DFT results

Within DFT (PBEsol), YTeF (P4/nmm) is found to have an enthalpy of formation of -1.98 eV/atom.
monoclinic Ba₂CN₂BrCl (Cm, no. 8) was studied in DFT (PBEsol), where its isotropic aggregate VS equals 1.661 km s⁻¹ and its Debye temperature derived from elastic moduli equals 190.7 K.
Within DFT (PBEsol), hexagonal ZrRuAl (P6̄2m, no. 189) is found to have an enthalpy of formation of -0.61 eV/atom.
alpha-VIr (Cmmm, no. 65) (under uniaxial strain of -1.5% in the [100] direction, other dimensions fixed) was studied in PBEsol+SOC, where its mean Fermi velocity ⟨vF⟩ equals 2.652 10⁵ m/s.
Within MS-B86bl, CaNb2Pt2 (I4/mmm) is found to have a mean atomic volume of 20.7 Å3/atom.
K5H4I (Immm) was studied in r2SCANh, where its computed min. direct gap equals 4.505 eV.
orthorhombic Ru₃RhAu₄ (C222, no. 21) was studied in DFT (PBEsol), where its mean atomic volume equals 15.1 Å3/atom.
Within MACE-MPA-0 (machine-learned potential), Ca4MgZnP2As2 (Cm) is found to have a mean atomic volume of 23.8 Å3/atom.
Within DFT (PBEsol), monoclinic Ca₂Bi₂AlBO₈ (Cm, no. 8) is found to have an enthalpy of formation of -2.25 eV/atom.
tetragonal AgBGeO₄ (I4̄, no. 82) was studied in DFT (PBEsol), where its elastic constant C33 equals 152.5 GPa, its elastic constant C44 equals 35.88 GPa, its Voigt-Reuss-Hill Poisson ratio ν_VRH equals 0.359, its longitudinal wave speed cL in a polycrystal equals 5.857 km s⁻¹, its isotropic aggregate VS equals 2.749 km s⁻¹ and its Debye temperature derived from elastic moduli equals 404.2 K.
Within hybrid DFT (HSE06), zincblende beryllium oxide (biaxially strained by +1% in the (110) plane) is found to have a computed band-gap energy of 8.59 eV. Experimentally, unstrained BeO (P63mc) has a band gap of 10.6 eV.
orthorhombic TaVSn (Imma, no. 74) was studied in DFT (r2SCAN), where its electronic DOS in a window of about ±0.2 eV centered on the Fermi energy equals 0.637 states/eV per atom, its direction-averaged ωp equals 3.190 eV and its direction-averaged ρλ equals 17.59 10⁻¹⁶ Ω m².
orthorhombic ordered W₀.₂₅Mo₀.₇₅N (Pmm2, no. 25) was studied in DFT (r2SCAN), where its bulk resistivity at room temperature equals 43.1 μΩ·cm.
epsilon-InSe (P-6m2) (+1.6% uniaxial strain along [0001]) was studied in HSE06+D3 (remark: without LO-TO splitting), where its maximum zone-center phonon frequency (no LO-TO splitting) equals 230 cm-1. When unstrained InSe (P-6m2) is measured, the highest zone-centre phonon is 226 cm⁻¹ (Raman scattering).
tetragonal Ga₃NP₂ (I4̄m2, no. 119) (-3% uniaxial deformation along [001]) was studied in DFT (PBEsol), where its computed min. direct gap equals 0.410 eV.
tetragonal LaAgSi (I4̄m2, no. 119) was studied in DFT (PBEsol), where its bulk resistivity at room temperature equals 101.9 μΩ·cm.
hexagonal Ba₂PdAuP₂ (P6̄m2, no. 187) was studied in DFT (r2SCAN), where its mean atomic volume equals 25.1 Å3/atom.
hexagonal WN (tungsten mononitride) (P6̄2m, no. 189) (at the lattice parameters of TaN) was studied in hybrid DFT (HSE06), where its computed band-gap energy equals 0.00 eV.
Within GFN1-xTB (tight binding), Rh7Sn (Fm-3m) is found to have a frequency of the lowest Γ-point optical mode (negative values denote imaginary frequencies) of 121.3 cm-1.
tetragonal Ni₃Pd (I4/mmm, no. 139) (at the lattice parameters of Pt₃Pd) was studied in MACE-MPA-0 (machine-learned potential), where its frequency of the lowest Γ-point optical mode (negative values denote imaginary frequencies) equals 37.61 cm-1.
Within PBE0, monoclinic Sr₉PN₅ (Cm, no. 8) is found to have a mean atomic volume of 23.3 Å3/atom.
rhombohedral K₂LuTlI₆ (R3, no. 146) was studied in DFT (r2SCAN), where its hole effective mass (harmonic mean over directions) equals 1.377 m0.
Within WC, rhombohedral Ga₃AlN₃P (R3m, no. 160) is found to have a computed band-gap energy of 0.23 eV.
Within hybrid DFT (HSE06), orthorhombic PtPdAg₄ (Pmmm, no. 47) is found to have a mean atomic volume of 16.6 Å3/atom.